1. Mg3Zn4Te7 [Cm]: DFT (PBEsol) (remark: without LO-TO splitting) highest phonon wavenumber at q = 0 (without LO–TO splitting) 278 cm⁻¹
2. triclinic C5H8BrIN2OTe [P-1]: rVV10 (remark: without LO-TO splitting) highest phonon wavenumber at q = 0 (without LO–TO splitting) 3272 cm⁻¹
3. orthorhombic C8H10 [Pbca], -4.5% (100) biaxial strain: rVV10 (remark: without LO-TO splitting) highest phonon wavenumber at q = 0 (without LO–TO splitting) 3336 cm⁻¹
4. NaCaClBr2 [Cmcm]: PET-MAD-S 1.6 (machine-learned potential) (remark: without LO-TO splitting) highest phonon wavenumber at q = 0 (without LO–TO splitting) 242 cm⁻¹
5. tetragonal Mo2Ag2CoAl3 [P4mm]: DFT (PBEsol) (remark: without LO-TO splitting) highest phonon wavenumber at q = 0 (without LO–TO splitting) 379 cm⁻¹
6. orthorhombic K2TlBr3 [Immm]: PET-OMat-S (machine-learned potential) (remark: without LO-TO splitting) highest phonon wavenumber at q = 0 (without LO–TO splitting) 110 cm⁻¹
7. orthorhombic Hf2Mn2N [Cmmm]: DFT (PBEsol) (remark: without LO-TO splitting) highest phonon wavenumber at q = 0 (without LO–TO splitting) 664 cm⁻¹
8. orthorhombic Hf3Co2Ru2Si5 [Pmm2]: MACE-MPA-0 (machine-learned potential) (remark: without LO-TO splitting) highest phonon wavenumber at q = 0 (without LO–TO splitting) 487 cm⁻¹
9. monoclinic MgCu3S2TeSe [Pm]: PET-OMat-S (machine-learned potential) (remark: without LO-TO splitting) highest phonon wavenumber at q = 0 (without LO–TO splitting) 366 cm⁻¹
10. monoclinic Li2BaGeSTeSe2 [Cm]: MACE-MPA-0 (machine-learned potential) (remark: without LO-TO splitting) highest phonon wavenumber at q = 0 (without LO–TO splitting) 338 cm⁻¹
11. monoclinic Tl4C2Te5Se [C2]: PET-MAD-S 1.6 (machine-learned potential) (remark: without LO-TO splitting) highest phonon wavenumber at q = 0 (without LO–TO splitting) 767 cm⁻¹
12. rhombohedral YPd4Cu2Cd [R-3m]: PET-OMAD-S (machine-learned potential) (remark: without LO-TO splitting) highest phonon wavenumber at q = 0 (without LO–TO splitting) 202 cm⁻¹
13. rhombohedral CaTiCl6 [R-3]: DFT-LDA (remark: without LO-TO splitting) highest phonon wavenumber at q = 0 (without LO–TO splitting) 340 cm⁻¹
14. NaCl-type barium monosulfide, +2.4% biaxial strain in (111), no Poisson relaxation: DFT (PBEsol) (remark: without LO-TO splitting) highest phonon wavenumber at q = 0 (without LO–TO splitting) 130 cm⁻¹; vs measured: unstrained BaS (Fm-3m): highest zone-centre phonon = 150 cm⁻¹ (infrared reflection TO mode)
15. triclinic Lu3In3Se2S4 [P1]: DFT (PBEsol) (remark: without LO-TO splitting) highest phonon wavenumber at q = 0 (without LO–TO splitting) 265 cm⁻¹
16. RuPd3GeSi3 [R3]: MACE-MPA-0 (machine-learned potential) (remark: without LO-TO splitting) highest phonon wavenumber at q = 0 (without LO–TO splitting) 279 cm⁻¹
17. Ni2PdAl [P4/mmm]: SevenNet-0 (machine-learned potential) (remark: without LO-TO splitting) highest phonon wavenumber at q = 0 (without LO–TO splitting) 308 cm⁻¹
18. SrIrIn [Pnma]: DFT (PBEsol) (remark: without LO-TO splitting) highest phonon wavenumber at q = 0 (without LO–TO splitting) 161 cm⁻¹
19. orthorhombic Ba2Ru4As3P [Amm2]: SevenNet-l3i5 (machine-learned potential) (remark: without LO-TO splitting) highest phonon wavenumber at q = 0 (without LO–TO splitting) 339 cm⁻¹
20. Co3PdMn2 [Amm2]: PET-OMat-S (machine-learned potential) (remark: without LO-TO splitting) highest phonon wavenumber at q = 0 (without LO–TO splitting) 277 cm⁻¹
21. monoclinic MgAgGaSe3 [Cm]: PET-OMat-S+D3(BJ) (machine-learned potential) (remark: without LO-TO splitting) highest phonon wavenumber at q = 0 (without LO–TO splitting) 305 cm⁻¹
22. tetragonal TiNbSb [P4/nmm]: vdW-DF-cx (remark: without LO-TO splitting) highest phonon wavenumber at q = 0 (without LO–TO splitting) 276 cm⁻¹
23. orthorhombic LaSc3Se6 [Imm2]: MACE-MPA-0+D3(BJ) (machine-learned potential) (remark: without LO-TO splitting) highest phonon wavenumber at q = 0 (without LO–TO splitting) 249 cm⁻¹
24. trigonal AlGaN2 [P3m1], uniaxial strain ∥ [0001]: -2.4%: DFT (PBEsol) (remark: without LO-TO splitting) highest phonon wavenumber at q = 0 (without LO–TO splitting) 719 cm⁻¹
25. trigonal Sc2MnCo3 [P-3m1]: PET-OMat-S (machine-learned potential) (remark: without LO-TO splitting) highest phonon wavenumber at q = 0 (without LO–TO splitting) 268 cm⁻¹
26. orthorhombic Zr6FeZn5 [Immm]: SevenNet-l3i5 (machine-learned potential) (remark: without LO-TO splitting) highest phonon wavenumber at q = 0 (without LO–TO splitting) 201 cm⁻¹
27. tetragonal Ti3Fe2Pd [P4/mmm]: SG4 (remark: without LO-TO splitting) highest phonon wavenumber at q = 0 (without LO–TO splitting) 336 cm⁻¹
28. hexagonal Mg2RuIn [P63/mmc]: PET-OMAD-S (machine-learned potential) (remark: without LO-TO splitting) highest phonon wavenumber at q = 0 (without LO–TO splitting) 304 cm⁻¹
29. Ag4SeF2 [P2/m]: SevenNet-l3i5 (machine-learned potential) (remark: without LO-TO splitting) highest phonon wavenumber at q = 0 (without LO–TO splitting) 270 cm⁻¹
30. tetragonal Cu3In2Sb [P4/mmm]: PET-OMAD-S (machine-learned potential) (remark: doubtful: it relaxed to a cell whose proportions differ from the given one's by over 8%; without LO-TO splitting) highest phonon wavenumber at q = 0 (without LO–TO splitting) 135 cm⁻¹
31. WMn4Al [F-43m]: MACE-MPA-0 (machine-learned potential) (remark: without LO-TO splitting) highest phonon wavenumber at q = 0 (without LO–TO splitting) 283 cm⁻¹
32. rhombohedral Sc4Ir3 [R-3m]: PET-OMat-S (machine-learned potential) (remark: without LO-TO splitting) highest phonon wavenumber at q = 0 (without LO–TO splitting) 264 cm⁻¹